Computed values

## MoMnSi2 (space group P2_1), fixed MnMoGe2 cell
PBE results
density of states within about 0.2 eV of the Fermi level: 0.601 states/eV per atom
spin polarisation near the Fermi level: -4.16 %
largest spin moment on one atom: 2.420 μB

## SnAl3 (space group Pm-3n), fixed Zr3Sn cell
PBE results
remark: doubtful
density of states within about 0.2 eV of the Fermi level: 0.609 states/eV per atom

## AlGaTi2 (space group Pmmm), (001) in-plane biaxial strain of +2%, no out-of-plane cell relaxation
LDA results
density of states within about 0.2 eV of the Fermi level: 0.879 states/eV per atom

## RuNbO4 (space group Cmmm), at 5 GPa
WC results
density of states within about 0.2 eV of the Fermi level: 0.693 states/eV per atom
spin polarisation near the Fermi level: -28.98 %
largest spin moment on one atom: 0.283 μB

## MnN (space group P6_3mc), (0001) in-plane biaxial strain of +1%
r2SCAN results
density of states within about 0.2 eV of the Fermi level: 0.540 states/eV per atom
mean Fermi velocity: 4.085 10⁵ m/s
spin polarisation near the Fermi level: 4.69 %
largest spin moment on one atom: 2.243 μB
measured: unstrained MnN (θ, tetragonally distorted rocksalt, I4/mmm): ordered moment = 3.3 μB (for Mn, 298 K, neutron powder diffraction)

## AgCoO2 (space group P4/mmm)
PBE results
remark: not the ground state
density of states within about 0.2 eV of the Fermi level: 0.913 states/eV per atom
mean Fermi velocity: 2.516 10⁵ m/s
spin polarisation near the Fermi level: -59.15 %
largest spin moment on one atom: 2.597 μB

## In3Lu (space group Pm-3m)
PBE+D3 results
density of states within about 0.2 eV of the Fermi level: 0.412 states/eV per atom

## V2ZrMoSi4 (space group Pmm2), fixed HfZrV2Si4 cell
PBE results
density of states within about 0.2 eV of the Fermi level: 0.748 states/eV per atom

## fcc Ti, -0.8% axial strain in the [110] direction
PBEsol results
density of states within about 0.2 eV of the Fermi level: 1.649 states/eV per atom
mean Fermi velocity: 3.560 10⁵ m/s
energy relative to the unstrained cell: 0.585 meV/atom
uniaxial stress, positive in tension: -0.841 GPa

## MnAuCs2Cl6 (space group P-3m1), pressure: 4 GPa
RPBE results
density of states within about 0.2 eV of the Fermi level: 0.365 states/eV per atom
spin polarisation near the Fermi level: 84.03 %
largest spin moment on one atom: 4.066 μB

## GaAlNP (space group R3m)
rSCAN results
density of states within about 0.2 eV of the Fermi level: 0.125 states/eV per atom

## NbWMoS6 (space group Cm), +1% biaxial strain in the (100) plane
optB86b-vdW results
density of states within about 0.2 eV of the Fermi level: 0.335 states/eV per atom

## Sn2CuAu (space group Imm2)
PBE results
density of states within about 0.2 eV of the Fermi level: 0.339 states/eV per atom

## NiPt3GeSi3 (space group Pm), pressure: 7.5 GPa
PBEsol results
density of states within about 0.2 eV of the Fermi level: 0.265 states/eV per atom

## A15 V3Si
LDA results
density of states within about 0.2 eV of the Fermi level: 1.538 states/eV per atom

## HfTiSi4 (space group F222), at 2.5 GPa
r2SCAN results
density of states within about 0.2 eV of the Fermi level: 0.323 states/eV per atom

## ReNbS3Se (space group P3m1)
rev-vdW-DF2 results
density of states within about 0.2 eV of the Fermi level: 0.776 states/eV per atom

## GeSi4C (space group P3m1), (0001) in-plane biaxial strain of +2%, no out-of-plane cell relaxation
LDA results
density of states within about 0.2 eV of the Fermi level: 0.107 states/eV per atom

## InBiN2 (space group P4/mmm)
PBEsol results
density of states within about 0.2 eV of the Fermi level: 0.204 states/eV per atom
mean Fermi velocity: 6.848 10⁵ m/s
shear modulus (Hill average): 74.46 GPa
Young's modulus (Hill average): 189.6 GPa
elastic constant C11: 230.0 GPa
elastic constant C12: 100.9 GPa

## D022 Al3Ti
PBEsol results
density of states within about 0.2 eV of the Fermi level: 0.431 states/eV per atom
mean Fermi velocity: 4.634 10⁵ m/s
energy relative to the C2/m structure: -249.2 meV/atom

## GaSb3Se2Te4 (space group Cm)
PBE+D3(BJ) results
remark: doubtful: the cells may differ in a second way, such as a distortion that only some of them made, so their differences needn't come from the stated change
density of states within about 0.2 eV of the Fermi level: 0.184 states/eV per atom

## In3Co4Au (space group P-6m2), pressure: 5 GPa
PBEsol results
density of states within about 0.2 eV of the Fermi level: 0.975 states/eV per atom
spin polarisation near the Fermi level: -62.51 %
largest spin moment on one atom: 1.853 μB

## NiPt (space group R-3m), -1% biaxial strain in the (0001) plane
LDA results
density of states within about 0.2 eV of the Fermi level: 1.623 states/eV per atom
mean Fermi velocity: 3.160 10⁵ m/s
spin polarisation near the Fermi level: -65.81 %
largest spin moment on one atom: 0.754 μB
measured: unstrained Ni0.5Pt0.5 (alloy, Fm-3m): ordered moment = 0.28 μB (for Ni, magnetic diffuse neutron scattering)

## MoPI (space group P-6m2), at 4 GPa
LDA results
density of states within about 0.2 eV of the Fermi level: 0.662 states/eV per atom

## NiCoAl2 (space group P4/mmm)
PBE results
density of states within about 0.2 eV of the Fermi level: 0.573 states/eV per atom

## VNbC2 (space group R3m)
PBEsol results
density of states within about 0.2 eV of the Fermi level: 0.584 states/eV per atom
mean Fermi velocity: 3.223 10⁵ m/s
Drude plasma energy (mean over directions): 4.125 eV
Drude plasma energy (in the basal plane): 4.345 eV
Drude plasma energy (along c): 3.643 eV
resistivity times mean free path, ρλ (mean over directions): 10.90 10⁻¹⁶ Ω m²

## Pd2PbO3 (space group Cmmm)
WC results
density of states within about 0.2 eV of the Fermi level: 0.658 states/eV per atom

## SiC (space group P-6m2)
PW91 results
density of states within about 0.2 eV of the Fermi level: 0.287 states/eV per atom
mean Fermi velocity: 10.79 10⁵ m/s

## ZrCuLa2S6 (space group Fm-3m), fixed La2CuTiS6 cell
PBE results
density of states within about 0.2 eV of the Fermi level: 0.271 states/eV per atom

## CaCuO2 (space group P4/mmm)
r2SCAN results
density of states within about 0.2 eV of the Fermi level: 0.172 states/eV per atom
mean Fermi velocity: 6.823 10⁵ m/s
shear modulus (Hill average): 74.18 GPa
Young's modulus (Hill average): 188.5 GPa
elastic constant C11: 332.1 GPa
elastic constant C12: 161.1 GPa

## Cd2SeTe (space group R-3m), [1-100], [0001] shear strain component = +3%
PW91 results
density of states within about 0.2 eV of the Fermi level: 0.303 states/eV per atom
mean Fermi velocity: 4.292 10⁵ m/s

## RuPBr (space group P-6m2)
rVV10 results
density of states within about 0.2 eV of the Fermi level: 0.668 states/eV per atom
spin polarisation near the Fermi level: -20.38 %
largest spin moment on one atom: 2.917 μB